When BaMoO4 (I41/a) is measured, the volume is 16.67 Å³/atom (298 K, diffraction). B3LYP gives scheelite-type BaMoO4 (space group I41/a) a cell volume per atom of 17.4 Å^3/atom.
HSEsol gives MgCd2O3 (space group P-3m1) a calculated Eg (direct) of 2.15 eV, a volumetric mass density of 7.17 g/cm3 and an energy relative to the most stable decomposition products of 50 meV atom⁻¹.
r²SCAN gives the (111) face of CaF2-type nickel disilicide (spin polarization neglected) a surface energy γ of 1.14 J/m².
Meep, on r²SCAN gives Zr2Ni2In (space group P4/mbm) a wire grid polarizer contrast ratio at 365 nm of 31.0 dB and an optical transmission through the wire-grid polarizer (WGP) at 365 nm of 67 %.